formula, symmetry, theory, remark, formation energy per atom [eV per atom], experimental value
YSn2, P6/mmm, PBEsol, -, -0.45, YSn2 (Cmcm): formation enthalpy = -194.5 kJ/mol (direct isoperibol calorimetry)
MgCu2I4, I-42m, PBEsol, -, -0.67, -
CdPb2SnS4, C2/m, TM, doubtful: it includes the strain energy of another functional's geometry, -0.56, -
MnGaO3, P63/mmc, RPA@r2SCAN, -, -1.99, -